When Ti<sub>3</sub>Ta<sub>3</sub>N<sub>5</sub> (space group C2/m) is calculated with r²SCAN, the formation energy per atom is -1.51 eV per atom.
When Bi<sub>2</sub>CuInO<sub>6</sub> (space group P2<sub>1</sub>/c) is calculated with r²SCAN+rVV10, the formation energy per atom is -1.26 eV per atom.
When NaCaSb (space group P4/nmm) is calculated with r²SCAN, the formation energy per atom is -0.95 eV per atom.
When Ge<sub>2</sub>S<sub>3</sub>F<sub>2</sub> (space group C222<sub>1</sub>) is calculated with r²SCAN+rVV10, the formation energy per atom is -1.14 eV per atom.
We ran r²SCAN+U on Ca<sub>2</sub>La<sub>2</sub>Cu<sub>3</sub>O<sub>8</sub> (space group I4/mmm) and found that its formation energy per atom is -2.46 eV per atom.
We ran r²SCAN on MnCoGe (space group P63mc) and found that its formation energy per atom is -0.18 eV per atom.
When MgSc<sub>2</sub>O<sub>4</sub> (space group Pbam) is calculated with r²SCAN, the formation energy per atom is -3.48 eV per atom.
When Nb<sub>2</sub>Mn<sub>3</sub>Ga (space group P6<sub>3</sub>/mmc) is calculated with r²SCAN, the formation energy per atom is -0.19 eV per atom.
We ran r²SCAN on DyZr<sub>3</sub>N<sub>2</sub> (space group Imm2) and found that its formation energy per atom is -1.30 eV per atom.
When Zn<sub>24</sub>ScMo<sub>7</sub>O<sub>40</sub> (space group P3) (spin polarisation off) is calculated with r²SCAN, the formation energy per atom is -1.82 eV per atom.
When TmSc<sub>3</sub>O<sub>6</sub> (space group Pcca) is calculated with r²SCAN, the formation energy per atom is -3.88 eV per atom.
When Cs<sub>3</sub>Cu<sub>5</sub>Mg<sub>3</sub>F<sub>24</sub> (space group Cm) is calculated with r²SCAN+U, the formation energy per atom is -2.48 eV per atom.
When Pt3GeSe5 (space group Pm) is calculated with r²SCAN+rVV10, the formation energy per atom is -0.48 eV per atom.
We ran r²SCAN on Zr<sub>6</sub>SnSi<sub>2</sub> (space group Pnnm) and found that its formation energy per atom is -0.56 eV per atom.
We ran r²SCAN on In<sub>3</sub>C<sub>2</sub>F (space group P3) and found that its formation energy per atom is -0.58 eV per atom.
We ran r²SCAN+rVV10 on ZrS<sub>3</sub> (space group P2<sub>1</sub>/m) and found that its formation energy per atom is -1.44 eV per atom. Experiment gives it a formation enthalpy of -619.8 kJ/mol (powder, assessed value from Chemical Thermodynamics of Zirconium).
We ran r²SCAN on Ba<sub>2</sub>HfNbTe<sub>6</sub> (space group P1) and found that its formation energy per atom is -1.25 eV per atom.
We ran r²SCAN on Ga7Ge2 (space group Amm2) and found that its formation energy per atom is 0.05 eV per atom.
We ran r²SCAN+rVV10 on MoMn3As3 (space group Cm) and found that its formation energy per atom is -0.37 eV per atom.
We ran r²SCAN on CuZn2O3 (space group P63/mmc) and found that its formation energy per atom is -1.22 eV per atom.
We ran r²SCAN on BaCu<sub>2</sub>S<sub>2</sub> (space group Pnma) and found that its formation energy per atom is -1.12 eV per atom.
When AuTiO3 (space group Cmmm) is calculated with HSE06, the formation energy per atom is -1.78 eV per atom.
When NiMnO<sub>3</sub> (space group C2/m) is calculated with r²SCAN, the formation energy per atom is -1.62 eV per atom.
We ran r²SCAN on Gd<sub>2</sub>Mg<sub>2</sub>O<sub>5</sub> (space group Cmcm) and found that its formation energy per atom is -3.22 eV per atom.